Simulation summary

When Ti2V2Si3Ge (space group Pm) ([100] axis strained uniaxially by +1.2%) is calculated with r²SCAN, the theoretical E_gap is 0.00 eV. When K2Ag2SeTe (space group P4mm) is calculated with GGA-PBEsol, the a is 4.587 Å, the lattice parameter c is 7.768 Å, the crystallographic density D_x is 5.085 g cm⁻³, the average nearest-neighbor distance ⟨d_NN⟩ is 3.002 Å, the shortest Ag nearest-neighbour distance is 2.797 Å and the longest center-to-vertex distance in the Ag coordination polyhedron is 2.850 Å. When K2Mg5Sn3 (space group I4/mmm) is calculated with GGA-PBEsol, the theoretical E_gap is 0.00 eV. We ran LAK on simple cubic Sb and found that its average volume per atom is 31.5 Å³/atom. In the lab, it shows a volume of 31.55 Å³/atom (diffraction). When trigonal Se (space group P3221) (at 6 GPa) is calculated with PBE+D3(BJ), the lowest ω_opt(Γ) (< 0 if imaginary) is 139.6 cm^-1. We ran PW91 on GaSb (+1.5% (001) biaxial strain) (remark: without LO-TO splitting) and found that its top zone-centre optical mode is 209 cm^-1. In the lab, unstrained GaSb (zinc blende, F-43m) shows a highest zone-centre phonon of 225.6 cm⁻¹ (Raman scattering). When VZr2TaSi4 (space group Pmm2) is calculated with PET-OMat-S (machine-learned potential) (remark: without LO-TO splitting), the top zone-centre optical mode is 396 cm^-1. We ran LDA on HfTiTaN3 (space group P3m1) and found that its crystallographic density D_x is 12.18 g cm⁻³, its average nearest-neighbor distance ⟨d_NN⟩ is 2.155 Å, its a is 3.072 Å, its lattice parameter c is 7.497 Å and its Ta-site bond length averaged over the 6 nearest neighbours is 2.178 Å. When Sc3In2N5 (space group I4/mmm) ([001] axis strained uniaxially by +1.5%) is calculated with r²SCAN, the m_e* is 0.34 m_e. When CoAuTl2Al2 (space group R-3m) is calculated with r²SCAN, the average volume per atom is 21.0 Å³/atom. When α-Ga2O3 (space group R-3c) (-2.4% uniaxial strain along [11-20]) is calculated with GGA-PBEsol, the average volume per atom is 9.6 Å³/atom. In the lab, unstrained Ga2O3 (C2/m) shows a volume of 10.44 Å³/atom (273 K, diffraction). We ran PET-OMat-S (machine-learned potential) on MnFeCo4Ni2 (space group P3m1) (-2% biaxial strain in the (0001) plane) and found that its total energy per atom referenced to zero strain is 8.343 meV per atom and its average in-plane stress (tensile positive) is -5.228 GPa. We ran LDA+SOC on Y2Zr3Al3 (space group Amm2) and found that its near-Fermi-level density of states (DOS, window half-width ≈ 0.2 eV) is 0.855 states/eV per atom. We ran r²SCAN on Hf4TiN5 (space group I4/mmm) (ε_biax = +1% in the (001) plane, all other strains zero) and found that its average nearest-neighbor distance ⟨d_NN⟩ is 2.210 Å, its shortest N nearest-neighbour distance is 2.143 Å and its longest center-to-vertex distance in the N coordination polyhedron is 2.303 Å. When trigonal Te (space group P3121) is calculated with PET-OMAD-S (machine-learned potential), the lowest ω_opt(Γ) (< 0 if imaginary) is 77.76 cm^-1. We ran GGA-PBE on H2ZrTeO6 (space group R-3) (at p = 4 GPa) and found that its m_e* is 1.09 m_e. We ran GGA-PBEsol on Mn2NiAuSb2 (space group R3m) (at 2 GPa) and found that its ΔV/V is -1.799 %. When SnSi5C6 (space group P3m1) is calculated with GFN1-xTB (tight binding), the hole effective mass (harmonic mean over directions) is 1.193 m_e, the G_VRH is 124.3 GPa, the E_VRH is 309.1 GPa, the C11 is 397.9 GPa and the C12 is 129.0 GPa. We ran PW91 on HfNb2N3 (space group P-3m1) and found that its near-Fermi-level density of states (DOS, window half-width ≈ 0.2 eV) is 0.442 states/eV per atom. We ran LDA+SOC on Ga5AlAs6 (space group P3m1) (+1.2% (0001) biaxial strain) and found that its theoretical E_gap is 0.17 eV. We ran PET-OMAD-S (machine-learned potential) on Ta2WSi3C6 (space group P3m1) and found that its G_VRH is 81.50 GPa, its E_VRH is 216.9 GPa, its C11 is 354.2 GPa, its C12 is 121.2 GPa, its C13 is 148.8 GPa and its C33 is 380.3 GPa. We ran GGA-PBE on an isolated sheet of GeSe (biaxial strain ε_∥ = +1%) and found that its total energy per atom referenced to zero strain is 1.346 meV per atom and its avg. in-plane σ_2D (tension > 0) is 0.496 N/m. When 1T-PtSe2 (at p = 2 GPa) is calculated with GGA-PBEsol, the near-Fermi-level density of states (DOS, window half-width ≈ 0.2 eV) is 0.251 states/eV per atom. We ran PET-OMat-S (machine-learned potential) on cubic AlP (+0.8% (001) biaxial strain) and found that its average volume per atom is 21.1 Å³/atom. We ran GGA-PBEsol on Sr2HfPbO6 (space group Fm-3m) and found that its theoretical E_gap is 2.57 eV. We ran rev-vdW-DF2 on In2B2N3P (space group Pmm2) and found that its formation energy from the elements is 0.63 eV/atom. When CSi7 (space group I-42m) is calculated with GFN1-xTB (tight binding), the theoretical E_g^dir is 0.566 eV. We ran GW (G0W0 from PBE) on β-Zn2V2O7 ([100] axis strained uniaxially by -1.2%) and found that its theoretical E_g^dir is 3.863 eV. When HfSiO4 (space group Cmmm) is calculated with GW (G0W0 from PBE), the theoretical E_gap is 3.67 eV. Experiment gives HfSiO4 (amorphous) a band gap of 6.0 eV. When MgCo3O4 (space group Amm2) is calculated with PET-OMat-S (machine-learned potential) (remark: not the ground state), the lowest ω_opt(Γ) (< 0 if imaginary) is 62.40 cm^-1. We ran GGA-PBEsol on Mg3ZnO4 (space group Pmm2) (-1.5% (010) biaxial strain) (remark: without LO-TO splitting) and found that its top zone-centre optical mode is 572 cm^-1. When Al2B2N3P (space group Cm) is calculated with PET-MAD-S 1.6 (machine-learned potential), the lowest ω_opt(Γ) (< 0 if imaginary) is 77.76 cm^-1.